| Crystal | Space group | System | Functional | Softest optical mode frequency at the Γ point (r2SCAN, negative for an unstable mode) [cm^-1] | r2SCAN maximum zone-center phonon frequency without the nonanalytic correction [cm^-1] | r2SCAN frequency of the softest cell-doubling mode (imaginary shown as negative) [cm^-1] | Largest imaginary phonon frequency (r2SCAN, given as negative, 0 if none) [cm^-1] | Phonon cutoff frequency from r2SCAN [cm^-1] | Average phonon frequency ⟨ω⟩ calculated with r2SCAN [cm^-1] | lab value |
|---|---|---|---|---|---|---|---|---|---|---|
| cubic La2Ir2O7 | Fd-3m, #227 | - | r2SCAN, harmonic | 44 | 583 | 39 | 0 | 597 | 327 | - |
| trigonal NaB3N | P-3m1, #164 | - | r2SCAN, harmonic | 203 | 1190 | 81 | 0 | 1228 | 612 | - |
| tetragonal LiTaAl2 | P4/mmm, #123 | - | r2SCAN, harmonic | 200 | 444 | 65 | 0 | 494 | 266 | - |
| BeTe | Pnma | - | r2SCAN+rVV10, harmonic | 49 | 531 | 28 | 0 | 534 | 272 | BeTe (F-43m): highest zone-centre phonon = 461 cm⁻¹ (film, Raman scattering) |
| monoclinic TlIn2F7 | C2/m, #12 | - | r2SCAN+rVV10, harmonic | 27 | 560 | 20 | 0 | 579 | 237 | - |
| tetragonal SrCoSi | P4/nmm, #129 | - | r2SCAN+rVV10, harmonic | 95 | 403 | 27 | 0 | 403 | 221 | - |
| pyrite-type zinc disulfide | - | - | r2SCAN, harmonic | 77 | 502 | 71 | 0 | 502 | 214 | - |
| orthorhombic HfZrTiSi4SbSe | Amm2, #38 | - | r2SCAN, harmonic | 51 | 439 | 23 | 0 | 440 | 227 | - |
| FeSi-type ruthenium monosilicide | P213, #198 | - | r2SCAN, harmonic | 166 | 446 | 119 | 0 | 480 | 271 | - |
| Li2Ni2Ga3 | R-3m | - | r2SCAN, harmonic | 112 | 467 | 65 | 0 | 479 | 218 | - |
| cubic Co16Al15B | Fm-3m, #225 | element: B | r2SCAN, harmonic | 150 | 445 | 95 | 0 | 445 | 281 | - |
| TaCu3Po3Se | R3m | - | r2SCAN, harmonic | 48 | 260 | 29 | 0 | 263 | 119 | - |